Benchmark for B2 CoFe (Pm-3m)

### Lattice constant a
| source | value | notes |
|---|---|---|
| lab | 2.86 Å | wairauite |
| lab | 2.855 Å | CsCl type (B2) |
| lab | 2.856 Å | wairauite |
| lab | 2.85 Å | simple cubic |
| DFT (PBE) | 2.842 Å | calculated |
| DFT (PBEsol) | 2.801 Å | calculated |
| r2SCAN meta-GGA | 2.838 Å | calculated |

### Density
| source | value | notes |
|---|---|---|
| lab | 8.2 g/cm³ | wairauite |
| lab | 8.23 g/cm³ | wairauite, calculated from X-ray cell |
| BEEF-vdW | 8.11 g/cm³ | calculated |
| revTPSS | 8.63 g/cm³ | calculated |
| r2SCAN meta-GGA | 8.34 g/cm³ | calculated |
| r²SCAN+rVV10 | 8.42 g/cm³ | calculated |
| DFT (PBEsol) | 8.677 g/cm³ | calculated |
| DFT (PBE) | 8.3 g/cm³ | calculated |
| OFR2 | 8.56 g/cm³ | calculated |

### Bulk modulus
| source | value | notes |
|---|---|---|
| lab | 188 GPa | 300 K |
| r2SCAN meta-GGA | 201 GPa | calculated |
| SevenNet-l3i5 (machine-learned potential) | 67.51 GPa | calculated |
| DFT (PBE) | 191.1 GPa | calculated |
| EAM (force field) | 187.9 GPa | calculated |
| optB88-vdW | 176.6 GPa | calculated |
| MEAM (force field) | 215.2 GPa | calculated |
| DFT-LDA | 235.5 GPa | calculated |
| AM05 | 217.2 GPa | calculated |
| MACE-MPA-0 (machine-learned potential) | 212.2 GPa | calculated |
| RPBE | 171 GPa | calculated |
| PET-OMat-S (machine-learned potential) | 178.5 GPa | calculated |
| DFT (PBEsol) | 217.5 GPa | calculated |
| r²SCAN+rVV10 | 203.4 GPa | calculated |

### Net moment
| source | value | notes |
|---|---|---|
| lab | 2.42 μB/atom | at room temperature, by vibrating sample magnetometry, on an annealed powder |
| optB86b-vdW | 2.211 μB/atom | calculated |
| r2SCAN meta-GGA | 2.41 μB/atom | calculated |
| vdW-DF-cx | 2.241 μB/atom | calculated |
| LDA (VWN) | 2.193 μB/atom | calculated |
| vdW-DF2 | 2.195 μB/atom | calculated |
| TM | 2.279 μB/atom | calculated |
| TPSS | 2.27 μB/atom | calculated |
| DFT (PBE) | 2.264 μB/atom | calculated |
| revPBE | 2.273 μB/atom | calculated |
| vdW-DF | 2.274 μB/atom | calculated |
| HSE06 hybrid DFT | 2.492 μB/atom | calculated |
| DFT (PBEsol) | 2.243 μB/atom | calculated |
| DFT-LDA | 2.17 μB/atom | calculated |
| mTASK | 2.462 μB/atom | calculated |

### Volume
| source | value | notes |
|---|---|---|
| lab | 11.66 Å³/atom | diffraction |
| HSE06 hybrid DFT | 11.8 Å³/atom | calculated |
| BLYP | 12.11 Å³/atom | calculated |
| DFT (PBEsol) | 11 Å³/atom | calculated |
| PET-OMat-S (machine-learned potential) | 11.48 Å³/atom | calculated |
| revPBE | 11.83 Å³/atom | calculated |
| r2SCAN meta-GGA | 11.43 Å³/atom | calculated |
| SevenNet-0 (machine-learned potential) | 11.53 Å³/atom | calculated |
| WC | 11.15 Å³/atom | calculated |
| rVV10 | 11.64 Å³/atom | calculated |
| DFT-LDA | 10.61 Å³/atom | calculated |
| BEEF-vdW | 11.6 Å³/atom | calculated |
| RPBE | 11.91 Å³/atom | calculated |
| MEAM (force field) | 11.68 Å³/atom | calculated |
| DFT (PBE) | 11.51 Å³/atom | calculated |